First-principles data

Compound & Space group & Theory & Remark & Enthalpy of formation [eV atom⁻¹] & observed \\
\hline
MgAuGa & F-43m & DFT-LDA & - & -0.43 & - \\
SnGe3Se3Te & Pm, monoclinic & rVV10 & - & -0.23 & - \\
K2AuCl4 & P4/mmm, tetragonal & r2SCAN+SOC & - & -1.46 & - \\
NbRuCo2 & P4/mmm, tetragonal & PET-OMat-S (machine-learned potential) & - & -0.13 & - \\
HgZn2S2Te & P3m1, trigonal & DFT (PBEsol) & - & -0.42 & - \\
KAgGa2S4 & I-42m, tetragonal & r2SCAN meta-GGA & - & -0.81 & - \\
Al5P3Sb2 & Imm2 & SOGGA11 & doubtful: it includes the strain energy of another functional's geometry & -0.51 & - \\
TiWN2 & P-6m2, hexagonal & DFT-LDA & doubtful: it includes the strain energy of another functional's geometry & -1.43 & - \\
HfTaCu & P4/nmm, tetragonal & revTPSS & doubtful: it includes the strain energy of another functional's geometry & 0.08 & - \\
HfZrTaCu & I4/mmm & DFT (PBEsol) & - & 0.06 & - \\
MgCdZn2S4 & I-42m, tetragonal & PET-OMAD-S+D3(BJ) (machine-learned potential) & - & -0.96 & - \\
AlZrIn6 & P4/mmm, tetragonal & r2SCAN meta-GGA & - & -0.06 & - \\
BaSrCdTeO6 & Cm & BLYP & - & -1.97 & - \\
NiCuAl & Imma, orthorhombic & r2SCAN meta-GGA & - & -0.09 & - \\
V2Se & P4/nmm, tetragonal & RPA@r2SCAN & - & -0.51 & - \\
Mg4Pt2SnGe & P-6m2, hexagonal & optB88-vdW & doubtful: it includes the strain energy of another functional's geometry & -0.54 & - \\
InGa2BAs4 & Cm, monoclinic & HSE06 hybrid DFT & - & -0.18 & - \\
BaZnSi3 & I4mm, tetragonal & DFT (PBEsol) & - & -0.26 & - \\
Sr4Cd4SiGe3 & I4mm, tetragonal & DFT-LDA & doubtful: it includes the strain energy of another functional's geometry & -0.52 & - \\
HfTiGe2O8 & Cm & HSE06 hybrid DFT & - & -2.49 & - \\
Pt7Ag & Fm-3m, cubic & WC & - & -0.01 & - \\
TiPtSi & P63mc, hexagonal & DFT (PBEsol) & - & -0.99 & - \\
ordered Hf0.25Zr0.75Au2 & Immm, orthorhombic & rVV10 & doubtful: it includes the strain energy of another functional's geometry & -0.55 & - \\
Be2ScWS3O3 & P1, triclinic & r2SCAN+D3(BJ)-ATM & - & -1.84 & - \\
W4CuGa & I422, tetragonal & HSE06 hybrid DFT & - & 0.36 & - \\
ordered SrSe0.8Te0.2 & I4/m, tetragonal & WC & doubtful: it includes the strain energy of another functional's geometry & -2.00 & - \\
NiSi & P4/nmm & MS1 & - & -0.35 & NiSi (Pnma): formation enthalpy -86.3 kJ/mol \\
Ag4Ta2AsPO12 & P1, triclinic & DFT (PBEsol) & - & -1.63 & - \\
V2MoRu & Fm-3m, cubic & PET-OMat-S (machine-learned potential) & - & -0.25 & - \\
Al4Sn & I4/m, tetragonal & r2SCAN meta-GGA & - & 0.19 & - \\
In7N2P4As & R3m, rhombohedral & MACE-MPA-0 (machine-learned potential) & - & -0.03 & - \\
MgCdZnTe2Se & C2, monoclinic & HSE06 hybrid DFT & - & -0.81 & - \\